First-principles data

crystal; symmetry; system; functional; result; experimental value
Ru2RhPt4H; I4/mmm, #139; -; DFT-r2SCAN; "solar absorptivity of a planar surface 20 %; Q_LSP (−ε′/ε″) at 633 nm 0.95; optical reflectance for 633 nm light 77 %; light transmittance τ_v of a layer of thickness 10 nm under daylight illumination 14 %; difference in %R between polarizations (λ = 633 nm) 1 points; imaginary part of the interband dielectric function averaged over 800–2500 nm 89.6"; -
RbAu; I41/amd, #141; -; DFT-r2SCAN; "lowest principal plasma energy 1.39 eV; solar absorptivity of a planar surface 47 %; Q_LSP (−ε′/ε″) at 633 nm 0.75; optical reflectance for 633 nm light 58 %; light transmittance τ_v of a layer of thickness 10 nm under daylight illumination 84 %; difference in %R between polarizations (λ = 633 nm) 52 points"; -
WTeO5; Pmm2, #25; -; DFT-r2SCAN; enthalpy of formation -1.68 eV per atom; -
MgIrSb; F-43m, #216; -; anisotropic Eliashberg theory in r2SCAN; anisotropic Migdal–Eliashberg critical temperature T_c calculated with r²SCAN 1.6 K; -
SbSI; P3m1; -; DFT-r2SCAN; ε_inf 10.07; SbSI (phase not stated): electronic permittivity 10 (along c, 295 K)
TiCoP; Pnma, #62; -; DFT-r2SCAN; "light transmittance τ_v of a layer of thickness 200 nm under daylight illumination 0.0 %; optical reflectance for 555 nm light 50 %; Q_LSP (−ε′/ε″) at 555 nm 0.00; difference in %R between polarizations (λ = 555 nm) 15 points"; -
SiNCl; Pmmn; -; r2SCAN+D4; enthalpy of formation -1.05 eV per atom; -
Mn2BiSb; P-6m2, #187; -; DFT-r2SCAN; enthalpy of formation -0.14 eV per atom; -
SrZnSi2; Cmcm; -; DFT-PBEsol; "logarithmically averaged phonon energy ħω_log 15.6 meV; London penetration depth λ_L in the clean limit 59 nm; clean-limit coherence length 714 nm; superconducting gap anisotropy on the Fermi surface 99 %; λ_ep⟨(ħω)²⟩ 240 meV²"; -
Li4AgH3; P3m1, #156; -; DFT-r2SCAN; "width of the transparency window above the lowest plasmon 0.00 eV; width of the photon-energy range with indefinite permittivity 1.98 eV; C* 37; lightness in CIE L*a*b* colour space 72; CIELAB red–green component -2; CIELAB yellow-blue coordinate b* 37"; -
Li2PtN; P-3m1, #164; -; DFT-r2SCAN; computed band-gap energy 0.00 eV; -
KLi3TiSe4; P-43m, #215; temperature: 600, doping: 21; a constant relaxation time in r2SCAN with spin-orbit coupling; "Seebeck coefficient at 600 K and an electron concentration of 10²¹ cm⁻³ in the constant relaxation time approximation -175 μV K⁻¹; CRTA Seebeck coefficient α at a p-type doping level of 10²¹ cm⁻³ and 600 K 165 μV K⁻¹"; -
BaThO3; P4/mbm, #127; -; DFT-r2SCAN; net spin moment 0.00 μ_B/atom; -
NHF6; R3m; -; the Bethe-Salpeter equation (on r2SCAN's bands); "Bethe-Salpeter binding energy E_b of the first singlet exciton 2.252 eV; energy separation from S_1 to the first bright excitonic state 0.000 meV; total oscillator strength f_tot of the first bright exciton 0.65 per nm³"; -
Cd2Sn3S8; R-3m, #166; -; r2SCAN+rVV10; computed min. direct gap 0.97 eV; -
Li3Ni5FeO9; Imm2, #44; -; r2SCAN+U; computed band-gap energy 0.00 eV; -
YBO2Se; Cmc21, #36; -; DFT-HSE06; computed band-gap energy 3.28 eV; band gap 3.45 eV (optical)
YbAu2; I4/mmm; -; DFT-r2SCAN; "crystal density 15.07 g/cm3; energy above the convex hull of competing phases -38 meV atom⁻¹; E_coh 3.78 eV per atom; DOS(E_F) 1.49 per eV per atom"; -
HfTiPt6; P4/mmm, #123; -; PBEsol, Reuss's bound at 300 K; PBEsol Reuss bulk modulus K_R at 300 K 252.4 GPa; -
Te2ICl; C2/m, #12; -; HSE06+D3; "computed min. direct gap 1.44 eV; crystal density 5.34 g/cm3"; -
BaSrNb2O7; Cmc21, #36; -; DFT-r2SCAN; mean atomic volume 14.4 Å^3/atom; -
LuBi2O4Br; P4/mmm; start: r²SCAN; GW (G₀W₀@r2SCAN); computed band-gap energy 2.80 eV; -
RbAcMo2O8; I-4, #82; -; DFT-r2SCAN; net spin moment 0.00 μ_B/atom; -
K2Nb2Si3O12; P213; -; r2SCAN, of the electrons alone, at long wavelengths; "optical refractive index 1.841; linear birefringence 0.000"; -
orthorhombic InVO4; -; -; DFT-r2SCAN; net spin moment 0.00 μ_B/atom; -
Ba5Mg44P10; Cmmm, #65; wavelength: 800, thickness: 10; r2SCAN, from the optical spectrum; ω_p,intra 4.14 eV; -
BaCaGe4; P6/mmm, #191; wavelength: 800, thickness: 10; PBEsol, from the optical spectrum; ω_p,intra 4.84 eV; -
AlB2-type LuB2; -; -; PBEsol, harmonic; "minimum PBEsol ω_opt at Γ (< 0 if imaginary) 363 1/cm; highest Γ-point phonon frequency without LO-TO splitting (PBEsol) 712 1/cm; PBEsol-calculated frequency of the lowest-lying cell-doubling phonon (negative for an unstable mode) 129 1/cm; most negative phonon frequency (PBEsol, 0 if no imaginary modes) 0 1/cm; ω_max (PBEsol phonons) 733 1/cm; mean vibrational frequency calculated with the PBEsol functional 420 1/cm"; -
CsP2; P21/m, #11; -; r2SCAN+rVV10; "minimum optical phonon frequency at q = 0 40 1/cm; ω_max(Γ) without LO-TO splitting 532 1/cm"; -
ScTeBr; Pmmn, #59; -; DFT-HSE06; computed min. direct gap 1.29 eV; -
CoS2; Pa-3, #205; -; time-dependent r2SCAN; position of the main maximum of −Im(1/ε) in TD-DFT 24.1 eV; -
HfNb3GaC3; P3m1, #156; -; DFT-r2SCAN; "crystal density 8.89 g/cm3; energy above the convex hull of competing phases -18 meV atom⁻¹; E_coh 7.19 eV per atom; DOS(E_F) 0.08 per eV per atom"; -